DFT results

Task: estimate the DFT-r2SCAN result for orthorhombic perovskite LaMnO3.
Answer: net spin moment 0.80 μB/atom

Task: estimate the r²SCAN+rVV10 result for VMoO5F in Pm.
Answer: shear modulus of elasticity 38 GPa and modulus of elasticity 91 GPa

Q: What does r²SCAN+U give for Cs2CrF6 in Fm-3m?
A: The splitting between majority- and minority-spin CBMs is 1.49 eV.

Q: What does DFT-r2SCAN give for PmAg5Zn in P42/mmc?
A: The ΔHf is -0.17 eV per atom.

Q: What does DFT-HSE06 give for LiYZr7O16 in F-43m?
A: The calculated Eg is 5.66 eV.

Q: What does DFT-PBE give for Dy2AlGe2 in P4/mbm?
A: The ρ is 7.77 g/cm^3, the energy relative to competing phases is 17 meV atom⁻¹ and the total density of states (TDOS) at EF is 0.43 per eV per atom.

Q: What does DFT (LDA) give for Rb2PoBr6 in Fm-3m (compare: elements)?
A: The calculated Eg (LDA) is 2.15 eV.

Task: estimate the DD-r²SCANH with spin-orbit coupling result for CaGeF6 in R-3.
Answer: energy by which the lowest direct gap exceeds the band gap with the DD-r2SCANH functional 0.03 eV

Q: What does r²SCAN+rVV10 give for PbSe in P4/m?
A: The volume per atom is 31.4 A^3/atom.
When PbSe (Fm-3m) is measured, the volume is 28.71 Å³/atom (diffraction).

Q: What does DFT-HSE06 give for LiI in P3m1?
A: The volume per atom is 32.6 A^3/atom.
Experimentally, LiI (Fm-3m) has a volume of 27.00 Å³/atom (diffraction).

Q: What does DFT-HSE06 give for Li7N2Cl in R-3m?
A: The volume per atom is 11.7 A^3/atom.

Q: What does r²SCAN+rVV10 give for CaMgAsH in P4/nmm?
A: The ρ is 3.21 g/cm^3, the energy relative to competing phases is 61 meV atom⁻¹ and the cohesive energy of the solid is 3.27 eV per atom.

Q: What does DFT-r2SCAN give for RbTiO2 in I-42d?
A: The net spin moment is 0.25 μB/atom.

Task: estimate the r²SCAN+U result for KAgNi2F6 in Fm-3m.
Answer: volume per atom 12.6 A^3/atom

Q: What does DFT (LDA) give for LiNdPb6 in Fm-3m?
A: The ΔHf is -0.27 eV per atom.

Task: estimate the DFT-HSE06 result for half-Heusler TiNiSn.
Answer: calculated direct band gap 1.60 eV and ρ 7.34 g/cm^3
In the lab, it shows a density of 7.14 g/cm³ (AgAsMg type, powder, X-ray density).

Task: estimate the r²SCAN+rVV10 result for K4V5O14 in C2.
Answer: ΔHf -2.56 eV per atom

Q: What does DFT-r2SCAN give for Nb3Ni2Si in Fd-3m?
A: The volume per atom is 14.4 A^3/atom.

Q: What does DFT-PBEsol give for Ni2FeAl in Fm-3m?
A: The ρ is 7.31 g/cm^3 and the total density of states (TDOS) at EF is 0.99 per eV per atom.

Q: What does optB86b-vdW give for PrOI in P4/nmm?
A: The ΔHf is -2.78 eV per atom.

Task: estimate the DFT-r2SCAN result for Ba5In4Te4S7 in Imm2.
Answer: net spin moment 0.00 μB/atom

Q: What does DFT-HSE06 give for CsPaTe3 in Pm-3m?
A: The calculated direct band gap is 0.91 eV.

Q: What does AFQMC on cohesion (against r²SCAN) give for CuAl2PN4 in I-42m?
A: The AFQMC correction to the cohesive energy is 0.01 eV per atom.

Task: estimate the r²SCAN+rVV10 result for BaCa2Br6 in P-31m.
Answer: ΔHf -2.35 eV per atom